First-principles data

B2NP (#187), at 1 GPa by PBE+D3 => calculated Eg 0.41 eV
Pt2Ni2Ga3Al3 (#6), (001)-plane biaxial strain: +3%, cell clamped out of plane by PBE => calculated Eg 0.00 eV
MgSnCSe (#160), uniaxial [11-20] strain of -0.8% by rSCAN => calculated Eg 0.00 eV
CaCl2-type PtO2 by HSE06@PBE => calculated Eg 1.71 eV; vs observed: PtO2 (P-3m1): band gap = 1.3 eV (film, optical)